Calculated properties

FeMgO4 (space group Pnc2), fixed MgRuO4 cell | revTPSS | net magnetic moment μ: 0.3 Bohr magnetons per atom
low-pressure magnesium boronitride, +1% biaxial (11-20) strain at constant perpendicular cell length | vdW-DF2 | strain energy per atom: 1.771 meV atom⁻¹ | mean in-plane stress σ_∥ (positive = tensile): 2.318 GPa
AuV8 (space group I4/mmm) | PET-OMat-S (machine-learned potential) | bulk modulus B: 179 GPa
Ag2MgBa3 (space group P4/mmm) | PET-MAD-S 1.6 (machine-learned potential) | formation energy from the elements: -0.2 eV atom⁻¹
cristobalite-type germanium(IV) oxide (space group P41212), (110) plane strained biaxially by +1% | DFT-PBEsol | lowest optical phonon frequency at Γ (imaginary shown as negative): 68.03 1/cm | mean electronic dielectric constant ε_∞: 2.962 | mean long-wavelength refractive index: 1.721 [measured: unstrained GeO2 (P42/mnm): electronic permittivity 4.1 (in the basal plane); unstrained GeO2 (amorphous): refractive index 1.607 (at 589 nm)]
Cl3F (space group Cmc21), at a pressure of 6 GPa | PBEsol+D3 | volume: 17 Å³ per atom
ordered Mg0.2Cd0.8Se (space group R3m), (0001) plane strained biaxially by -1.2% | DFT-PBEsol | strain energy per atom: 2.140 meV atom⁻¹ | mean in-plane stress σ_∥ (positive = tensile): -1.036 GPa
Mo2O3 (dimolybdenum trioxide) (space group R-3c), +1.5% uniaxial deformation along [11-20] | r2SCAN+SOC | theoretical band gap: 0.0 eV
Nb3W2C5 (space group P-6m2), fixed W2Mo3C5 cell | WC | DOS within ~0.2 eV of E_F: 0.475 states/eV per atom
PtGe2 (platinum digermanide) (space group Pnnm), fixed PtSi2 cell | DFT-r2SCAN | λ_e-ph: 0.434 | electron mean free path (EMFP) at 300 K: 8.235 nm
ordered In0.25Ga0.75P0.5Sb0.5 (space group C2) | DFT-HSE06 | formation energy from the elements: -0.3 eV atom⁻¹
Ca2LaLu (space group P4mm) | DFT-HSE06 | volume: 39 Å³ per atom
Au2GaScO6 (space group P2/m) | MACE-MPA-0 (machine-learned potential) | formation energy from the elements: -1.5 eV atom⁻¹
ordered Cd0.2Mg0.4Zn0.4S0.2Te0.8 (space group Cm) | DFT-r2SCAN | reciprocal of the direction-averaged inverse hole effective mass: 0.500 m_0 | highest Γ-point phonon frequency of the simulation cell: 334.9 1/cm | alloy formation enthalpy from the Imm2 parent compounds CdZn4STe4 and CdMg4STe4: 10.22 meV atom⁻¹
gamma-gallium monoselenide (space group R3m), under +1.5% shear between [11-20] and [1-100] | evGW@r2SCAN | theoretical band gap: 2.4 eV [measured: unstrained GaSe (R3m): band gap 2.0 eV]
AlCdCrF6 (space group P312) | r2SCAN+rVV10 (remark: doubtful: it relaxed to a cell whose proportions differ from the given one's by over 8%) | average electron effective mass: 1.49 m_0
ordered Hf0.5Zr0.5Ni2 (space group F-43m) | DFT-PBEsol (remark: without LO-TO splitting) | top zone-centre optical mode: 351 1/cm
Ba2Ga2Al2Se5S3 (space group P1) | PET-OMat-S (machine-learned potential) | formation energy from the elements: -1.2 eV atom⁻¹
KS8 (space group I-4m2) | DFT-PBEsol | DOS within ~0.2 eV of E_F: 0.437 states/eV per atom
In3Tl2Cl2Br3 (space group Cm) | rVV10 | theoretical band gap: 1.4 eV
Zn2Sc3Sr (space group P4/mmm) | DFT-r2SCAN | ab-plane electron-phonon resistivity at 300 K: 43.95 uOhm cm | e-ph resistivity at 300 K (I ∥ c): 60.99 uOhm cm | λ_e-ph: 0.402 | electron mean free path (EMFP) at 300 K: 3.242 nm
BaCaBO3F (space group P-6) | SevenNet-l3i5 (machine-learned potential) (remark: without LO-TO splitting) | top zone-centre optical mode: 1194 1/cm
BiFeO3 (bismuth iron oxide) (space group Pm) | AM05 (remark: not the ground state) | DOS within ~0.2 eV of E_F: 0.250 states/eV per atom | spin polarization P close to the Fermi level: -30.72 % | largest on-site spin moment: 3.837 μB [measured: BiFeO3 (rhombohedrally distorted perovskite, R3c): ordered moment 4.11 μB (single crystal, for Fe)]
SiSTe (space group P21/c) | DD-r2SCANH | theoretical band gap: 3.1 eV
Au5SiP (space group P4/mmm) | DFT-r2SCAN | density: 13.94 g/cm3 | mean nearest-neighbour (NN) spacing: 2.686 angstrom | unit cell dimension a: 4.268 angstrom | lattice parameter c: 6.827 angstrom | Au-site bond distance averaged over the first neighbor shell: 2.892 angstrom
Al2MgSe4 (space group R-3m) | HSE06+D3(BJ) | theoretical lowest direct bandgap: 2.153 eV
ordered Nb2W0.5Mo0.5 (space group P-3m1) | MACE-MPA-0 (machine-learned potential) | Hill shear modulus: 46.94 GPa | VRH-averaged elastic modulus E: 131.6 GPa | stiffness matrix element C11: 287.7 GPa | stiffness matrix element C12: 178.1 GPa | stiffness matrix element C13: 207.8 GPa | stiffness matrix element C33: 245.1 GPa
Sr2SiF8 (space group C2/m), +2% uniaxial strain along [001] | SevenNet-l3i5 (machine-learned potential) | lowest optical phonon frequency at Γ (imaginary shown as negative): 75.34 1/cm
AgAuYCa (space group F-43m) | DFT-HSE06 | lowest optical phonon frequency at Γ (imaginary shown as negative): 54.59 1/cm
Pb2Sn2S3Te (space group Pmmm) | DFT (LDA) | volume: 26 Å³ per atom
CdBeSeTe (space group Pmm2), +1.5% biaxial (100) strain at constant perpendicular cell length | HISS (remark: without LO-TO splitting) | top zone-centre optical mode: 463 1/cm
ZnS (zinc monosulfide) (space group R3m) | r2SCAN+D3(BJ)-ATM | volume: 19 Å³ per atom [measured: ZnS (4-layer polytype, P63mc): volume 19.81 Å³/atom (diffraction)]